Calculated properties

hybrid DFT (HSE06) predicts that orthorhombic Cu$_{3}$Ag$_{2}$Mo$_{3}$ (space group Amm2, no. 38) (fixed Mo$_{3}$Rh$_{2}$Cu$_{3}$ cell) has an electronic density of states near the Fermi level (within about 0.2 eV) of 0.396 states/eV per atom. hybrid DFT (HSE06) predicts that trigonal Ru$_{3}$P$_{2}$ (space group P$\bar{3}$m1, no. 164) has an elastic stiffness c33 of 340.6 GPa, an elastic stiffness c44 of 177.8 GPa, a Poisson's ratio from the Hill-averaged bulk and shear moduli of 0.313, a longitudinal sound speed in the polycrystalline material of 6.717 km s⁻¹, a transverse elastic wave velocity in the polycrystal of 3.507 km s⁻¹ and an elastic-constant Debye temperature T$_{D}$ of 491.1 K. optB86b-vdW predicts that InSn (space group P63/mmc) has an electronic density of states near the Fermi level (within about 0.2 eV) of 0.532 states/eV per atom. r2SCAN+rVV10 gives triclinic Pb$_{2}$GeO$_{4}$ (space group P1, no. 1) a directional harmonic mean hole mass ⟨1/m$_{h}$*⟩⁻¹ of 1.387 m0. DFT (PBEsol) predicts that monoclinic InLuSi$_{2}$O$_{7}$ (space group C2, no. 5) has a volume of 12.3 Å³ per atom. DFT (r2SCAN) gives monoclinic AuIrFe$_{2}$ (space group C2/m, no. 12) a computed bandgap of 0.00 eV. DFT (PBEsol) gives tetragonal LaTeSe2O (space group P4/nmm) a formation enthalpy of -1.61 eV atom⁻¹. DFT (PBEsol) gives cubic SnAu$_{7}$ (space group Fm$\bar{3}$m, no. 225) a computed bandgap of 0.00 eV. DFT (PBEsol) predicts that MnTl12 (space group Im-3) has a K$_{0}$ of 37 GPa. DFT (r2SCAN) gives tetragonal Ga$_{3}$CuBa (space group I4mm, no. 107) a 300 K lattice-scattering resistivity in the basal plane of 20.26 μΩ cm, a phonon-limited electrical resistivity ρ$_{c}$ at 300 K of 35.57 μΩ cm, a λ$_{ep}$ of 0.617 and an electron mean free path at 300 K of 6.157 nm. DSH gives monoclinic Sn$_{2}$ZrCaO$_{7}$ (space group C2, no. 5) a computed direct band gap of 6.240 eV. AFQMC gives trigonal PbClI (space group P3m1, no. 156) a cohesive energy E$_{c}$ of 3.002 eV atom⁻¹. DFT (r2SCAN) gives rhombohedral Al$_{2}$O$_{3}$ (space group R3m, no. 160) (+1.5% biaxial strain parallel to (0001)) a lattice parameter a of 3.047 Å, a c lattice constant of 17.19 Å, a mass per unit volume of 3.674 g/cm³, a mean distance to the closest neighbouring atom of 1.873 Å, a shortest center-to-vertex distance in the Al coordination polyhedron of 1.760 Å and a longest Al–neighbour distance in the first coordination sphere of 2.003 Å. Experimentally, unstrained Al2O3 (phase not stated) has a density of 3.9 g/cm³ (fiber). MACE-MPA-0 (machine-learned potential) predicts that cubic AgZnZr$_{6}$ (space group Pm$\bar{3}$, no. 200) has a K$_{0}$ of 92 GPa. DD-RSH-CAM gives Li2MgH4 (space group I4/mmm) a computed direct band gap of 6.496 eV. DFT (PBEsol) predicts that α-SnS (-3% biaxial strain parallel to (001)) has a volume of 23.2 Å³ per atom. In the lab, unstrained SnS (Pnma) shows a volume of 24.31 Å³/atom (diffraction). PET-MAD-S 1.6 (machine-learned potential) predicts that monoclinic TaTiSi$_{2}$ (space group P2/m, no. 10) (remark: without LO-TO splitting) has a maximum zone-center phonon frequency (no LO-TO splitting) of 393 cm⁻¹. DFT (PBEsol) predicts that tetragonal ZnCdMg$_{2}$Se$_{4}$ (space group I$\bar{4}$2m, no. 121) has an elastic stiffness c13 of 45.20 GPa, an elastic stiffness c33 of 64.86 GPa, an elastic stiffness c44 of 24.43 GPa, a Poisson's ratio from the Hill-averaged bulk and shear moduli of 0.350, a longitudinal sound speed in the polycrystalline material of 4.149 km s⁻¹ and a transverse elastic wave velocity in the polycrystal of 1.995 km s⁻¹. BEEF-vdW predicts that orthorhombic Au$_{6}$VTa (space group Cmmm, no. 65) has a net magnetization of 0.28 μB per atom. revTPSS predicts that orthorhombic WHfSi (space group Ima2, no. 46) has a volume of 16.0 Å³ per atom. hybrid DFT (HSE06) gives CaMnSn (space group P4/nmm) a volume of 26.0 Å³ per atom. Experimentally, it has a volume of 25.16 Å³/atom (diffraction). WC gives rhombohedral Sn$_{3}$NO$_{4}$F$_{3}$ (space group R3, no. 146) a volume of 16.8 Å³ per atom. PET-MAD-S 1.6 (machine-learned potential) predicts that Ga4PAs2Sb (space group Pmm2) has a shear modulus (VRH average) of 39.88 GPa, a VRH-averaged elastic modulus E of 98.49 GPa, a Poisson's ratio from the Hill-averaged bulk and shear moduli of 0.235, a calculated Vickers hardness (empirical relation) of 6.022 GPa, a longitudinal sound speed in the polycrystalline material of 4.734 km s⁻¹ and a transverse elastic wave velocity in the polycrystal of 2.787 km s⁻¹. hybrid DFT (HSE06) gives cubic Ag$_{3}$CrTe$_{4}$ (space group P$\bar{4}$3m, no. 215) a lowest zone-center optical phonon frequency (negative if imaginary) of 24.75 cm⁻¹.